crystal & symmetry & case & method & remark & electron work function [eV] & expt. \\
\hline
YNi$_{2}$B$_{2}$C(100) slab & I4/mmm & 3.5 Å film & GGA-PBEsol & - & 4.4 & - \\
PtO & P42/mmc & (101) surface, 8.0 Å film & r²SCAN & - & 5.5 & - \\
C40 MoSi$_{2}$(0001) slab & - & 11.0 Å film & r²SCAN & - & 4.1 & MoSi2 (I4/mmm): work function = 4.73 eV \\
MnP-type PdGe(010) slab & Pnma & 7.1 Å film & GGA-PBEsol & - & 4.5 & - \\
HfSeTe & - & freestanding sheet & GGA-PBEsol & - & 4.8 & - \\
PdNiGe & P4/nmm & (001) surface, 12.4 Å film & r²SCAN & - & 4.4 & - \\
Fe2Mn & P-3m1 & (0001) surface, 6.0 Å film & RPBE & not the ground state; doubtful & 4.5 & - \\
tungsten titanium nitride (WTiN$_{2}$) & P$\bar{3}$m1 & (10$\bar{1}$0) surface, 4.9 Å film & GGA-PBE & - & 4.3 & - \\
titanium tantalum carbide (TiTaC) & P3m1 & (11$\bar{2}$0) surface, 10.7 Å film & GGA-PBE & - & 3.4 & - \\
intermetallic RuRhAl$_{2}$ & - & film, in (110) orientation,, about 10 Å thick, with Ge for the outermost Al & PW91 & - & 4.8 & - \\
ε-TaN(10$\bar{1}$0) slab & P$\bar{6}$2m & 16.6 Å film & revPBE & - & 4.3 & TaN (phase not stated): work function = 4.3 eV (film, approximate, gate metal) \\
intermetallic Ti$_{2}$AgIn(110) slab & P4mm & 9.3 Å film & LDA & - & 4.4 & - \\
intermetallic NbW$_{3}$(010) slab & Cmmm & 6.7 Å film & GGA-PBEsol & - & 4.9 & - \\
ε-Ag3Sn & Pmmn & (100) surface, 7.2 Å film & GGA-PBE & - & 4.4 & - \\
vanadium chromium bromide (VCrBr$_{6}$) & - & freestanding sheet & GGA-PBEsol & - & 5.5 & - \\
iron cobalt boride (FeCoB) & Ima2 & (010) surface, 7.5 Å film & GGA-PBE & - & 3.4 & - \\
intermetallic Li$_{2}$AgCd(100) slab & F$\bar{4}$3m & 6.9 Å film & PBE+D3 & - & 3.6 & - \\
ordered In$_{0.5}$Ga$_{0.5}$Se$_{0.5}$Te$_{0.5}$ & - & Cd-on-In substitution (CdIn) in a sheet, 25% Cd & LDA & doubtful & 5.3 & - \\
C40 NbSi$_{2}$(0001) slab & P6$_{2}$22 & 10.9 Å film & r2SCAN+rVV10 & - & 4.1 & NbSi2 (P6222): work function = 4.19 eV (298 K) \\
B2 IrAl & Pm-3m & (110) surface, 6.3 Å film & GGA-PBEsol & - & 5.1 & - \\
titanium hydride (TiH$_{2}$) & - & film, in (101) orientation,, about 8 Å thick, with F for the outermost H & LDA & - & 4.4 & - \\
B20 CoSi & P213 & (001) surface, 4.4 Å film & LDA & - & 4.9 & CoSi (P213): work function = 4.87 eV (polycrystal) \\
2H graphite (C) & - & freestanding sheet, 5 layers & optB88-vdW & - & 4.5 & C (P63/mmc): work function = 4.8 eV (film, 7 layers, Kelvin probe force microscopy in ultra-high vacuum) \\
Sb$_{4}$As$_{3}$Br$_{3}$ & C2/m & freestanding sheet, 2 layers & PBE+D3(BJ) & - & 4.9 & - \\
chromium nickel telluride (CrNiTe$_{2}$) & P$\bar{3}$m1 & (11$\bar{2}$0) surface, 8.0 Å film & GGA-PBEsol & - & 4.7 & - \\
tantalum molybdenum sulfide (Ta$_{3}$MoS$_{8}$) & - & freestanding sheet & revPBE & - & 5.8 & - \\
cobalt copper silicide (CoCuSi$_{4}$) & R$\bar{3}$m & (11$\bar{2}$0) surface, 5.8 Å film & GGA-PBEsol & - & 5.0 & - \\
PtNiGeSi(010) slab & P2$_{1}$/m & 5.4 Å film & GGA-PBE & - & 4.7 & - \\
intermetallic NiCu$_{2}$(111) slab & Fm$\bar{3}$m & 9.3 Å film & GGA-PBEsol & - & 5.2 & - \\
bismuth niobium carbide (BiNbC$_{2}$) & R3m & freestanding sheet, 3 layers & r2SCAN+rVV10 & doubtful & 5.9 & - \\
intermetallic NiCuZn$_{2}$(110) slab & Pmmm & 6.3 Å film & r²SCAN & - & 4.8 & - \\
Pd2GaSb & - & (100) film, about 7 Å thick (on the ordered crystal's own axes) & GGA-PBEsol & - & 4.6 & - \\